Calculated properties

According to GGA-PBEsol, PtCoNi$_2$Si$_2$ [P4mm] has a volume of 11.8 Å³ per atom.
At the GGA-PBEsol level, Ca2BN2Br [R-3m] shows a formation energy of -1.53 eV per atom.
At the GAM level, TiSi$_3$C$_4$ [P3m1] shows a computed smallest direct gap of 1.451 eV.
According to GGA-PBEsol, ordered Sn$_{1.5}$Si$_{1.5}$Pb [P3m1] (+1% biaxial strain parallel to (10$\bar{1}$0)) (remark: doubtful: the k-mesh, or the interpolation on it, may be too coarse) has a mean in-plane stress, positive in tension of 0.826 GPa.
At the GGA-PBEsol level, disodium diselenide (NaSe) [P$\bar{6}$2m] shows a volume of 24.9 Å³ per atom.
According to r2SCAN+SOC, PtCu [P4mm] has a density of states within about 0.2 eV of the Fermi level of 0.732 states/eV per atom.
At the r2SCAN meta-GGA level, AgPt$_3$ [Pmmm] shows an electron-phonon coupling constant λ of 0.436 and an electrons' mean free path at 300 K of 6.271 nm.
At the GGA-PBEsol level, Na4GaI5 [I4/m] shows an electron effective mass of 0.35 electron masses.
At the r2SCAN meta-GGA level, In2GaAlSb4 [Cm] shows a volume of 32.1 Å³ per atom.
According to GGA-PBEsol, BeHg$_2$Zn$_2$Te$_5$ [R3m] has a bulk modulus of 47 GPa.
Experimentally, KNbO3 (perovskite type) has a density of 4.62 g/cm³ (X-ray cell volume). At the r2SCAN meta-GGA level, rhombohedral potassium niobium oxide shows a density of 4.594 g/cm³, a lattice constant a of 5.681 Å and a lattice constant c of 6.985 Å.
According to WC, Mn$_2$InGa$_2$ [Cmmm] (remark: not the ground state) has a density of states within about 0.2 eV of the Fermi level of 0.666 states/eV per atom, a spin polarisation near the Fermi level of -32.57 % and a largest spin moment on one atom of 2.780 μB.
According to GGA-PBEsol, TaRu$_2$Sb [P4/mmm] (lattice parameters set to HfRu$_2$Sb values) has a resistivity times mean free path, ρλ (in the basal plane) of 13.12 10⁻¹⁶ Ω m² and a resistivity times mean free path, ρλ (along c) of 4.671 10⁻¹⁶ Ω m².
At the PBEsol+SOC level, BaVNiSb$_2$ [I$\bar{4}$m2] shows a density of states within about 0.2 eV of the Fermi level of 0.605 states/eV per atom, a largest spin moment on one atom of 1.461 μB and a largest orbital moment on one atom, in size of 0.025 μB.
According to rigid-ion Morse (force field), Li$_2$BaTiO$_4$ [I$\bar{4}$2m] has a bulk modulus of 73 GPa.
According to HSE06 hybrid DFT, Y$_3$RuZn$_2$ [P4/mmm] has a computed band gap of 0.00 eV.
According to r2SCAN meta-GGA, NbPt3 [Pm-3m] (remark: without LO-TO splitting) has a highest zone-center phonon of 166 cm⁻¹.
When AlPO4 (α-quartz type, P3121) is measured, the shear modulus is 33.02 GPa (298 K, Hill average from single-crystal constants, ultrasonic pulse). According to PET-OMAD-S (machine-learned potential), aluminum orthophosphate (AlPO$_4$) [I$\bar{4}$] has a shear modulus (Hill average) of 22.24 GPa, a Young's modulus (Hill average) of 48.03 GPa, an elastic constant C11 of 62.73 GPa, an elastic constant C12 of -25.91 GPa, an elastic constant C13 of 12.90 GPa and an elastic constant C33 of 57.47 GPa.
At the r2SCAN meta-GGA level, AgAuSrSnCl$_6$ [R3] (remark: doubtful: two programs disagree under PBEsol) shows a lattice constant c of 20.23 Å.
According to mBEEF, ordered Sr$_{0.75}$Ca$_{0.25}$Cl$_2$ [Pm$\bar{3}$m] has a hole mass (harmonic mean over directions) of 1.255 m_e and an energy of mixing from SrCl2 and CaCl2 in the Fm-3m structure of 4.783 meV/atom.
At the GGA-PBEsol level, niobium(II) sulfide (NbS) [I4$_1$md] shows a computed band gap of 0.00 eV.
At the r2SCAN+SOC level, CuZn3Te4 [P-43m] (+1% biaxial strain in the (110) plane) shows a density of states within about 0.2 eV of the Fermi level of 0.484 states/eV per atom.
As measured, CuAsS (Pnma) has a volume of 19.35 Å³/atom (298 K, diffraction). According to r2SCAN meta-GGA, CuAsS [P-3m1] has a volume of 19.2 Å³ per atom.
According to HSE06 hybrid DFT, HfMoC [P31m] (remark: doubtful: it includes the strain energy of another functional's geometry) has a formation energy of -0.48 eV per atom.
According to GGA-PBEsol, Ge5S2Se2Te [R3m] has a bulk modulus of 49 GPa.
In experiments on unstrained V2O5 (Pmmn), the highest zone-centre phonon is 992 cm⁻¹ (Raman spectroscopy). At the GGA-PBEsol level, alpha-vanadia (+1.5% biaxial strain parallel to (100)) (remark: without LO-TO splitting) shows a highest zone-center phonon of 1035 cm⁻¹.
At the WC level, YCu$_2$Al$_3$ [P6/mmm] shows a density of states within about 0.2 eV of the Fermi level of 0.266 states/eV per atom.
According to PBEsol+SOC, Pd$_3$CuZn$_2$ [P4/mmm] has a density of states within about 0.2 eV of the Fermi level of 0.287 states/eV per atom.
At the DFT-LDA level, Cu2CrS4 [P-42m] shows a computed band gap of 0.25 eV.
At the HSE06 hybrid DFT level, CsRbGeCl$_4$ [I4mm] (uniaxial strain ∥ [110]: +2%, transverse dimensions constant) shows a computed smallest direct gap of 2.384 eV, an energy relative to the unstrained cell of 1.271 meV/atom and a uniaxial stress, positive in tension of 0.588 GPa.
At the r2SCAN+D3(BJ) level, PoTe3Se8 [P2/m] shows a density of 6.029 g/cm³, a mean distance to the nearest neighbour of 2.823 Å, a lattice constant a of 6.865 Å, a lattice constant b of 3.970 Å, a lattice constant c of 12.57 Å and a β of the conventional cell of 100.3 °.
At the GGA-PBEsol level, ordered In$_{0.25}$Al$_{0.75}$Sb [P3m1] (+3% biaxial strain parallel to (11$\bar{2}$0)) shows an energy relative to the unstrained cell of 17.02 meV/atom and a mean in-plane stress, positive in tension of 2.911 GPa.